DFT results

Formula; Symmetry; System; Theory; Remark; Result; experiment
ordered Ir2Te1.25S1.75; P1; -1.2% (001) biaxial strain; r²SCAN; -; "E_onset (α = 10 μm⁻¹) 1.129 eV; optical reflectivity at a wavelength of 589 nm 48.96 %; optical constant n at 589 nm 4.504; absorption index k at 589 nm 2.237; optical constant n at 193 nm 1.873; absorption index k at 193 nm 2.130"; -
MoNa3O4; I-42m; -; PBEsol; -; "density 3.167 g cm⁻³; average distance from each atom to its closest neighbor 2.015 Å; a 5.494 Å; cell length c 7.952 Å; average of the 4 shortest interatomic distances from the Mo site 1.830 Å"; -
CoMoSi; Pnma; -; r²SCAN; -; Debye temperature ΘD from the average sound velocity 573.7 K; -
TaSrH7; P21/m; pressure: 9 GPa; PBEsol; doubtful: two programs disagree under PBEsol; average electron effective mass 1.30 m₀; -
TlSbF8; Amm2; -; r²SCAN; -; formation energy per atom -2.24 eV atom⁻¹; -
Co4RhTa; F-43m; -; HSE06; -; net magnetization 1.27 μ_B/atom; -
MnCN2; P63/mmc; with the lattice vectors of CoCN2; HSE06; doubtful; computed E_gap 0.35 eV; unstrained MnCN2 (R-3m): band gap = 3.4 eV (powder, 295 K, N K-edge X-ray emission and absorption)
Ni4Co4N; I4/mmm; uniaxial strain ε = +1.2% along [001]; PBEsol; -; net magnetization 0.83 μ_B/atom; -
AgSrTeI; P4/nmm; -; PET-OMat-S (machine-learned potential); -; "C11 24.73 GPa; C12 14.82 GPa; C13 17.14 GPa; C33 39.17 GPa; C44 -10.72 GPa"; -
Ag8Pb; I4/mmm; -; r²SCAN; -; "a 8.910 Å; cell length c 4.184 Å; density 10.70 g cm⁻³; average distance from each atom to its closest neighbor 2.874 Å"; -
ordered Hf0.5Zr0.5NbN2; P3m1; -; rev-vdW-DF2; -; mean atomic volume 13.9 Å^3/atom; -
ordered GaTe0.5Se0.5; Ima2; -; PBEsol; -; mean atomic volume 24.2 Å^3/atom; -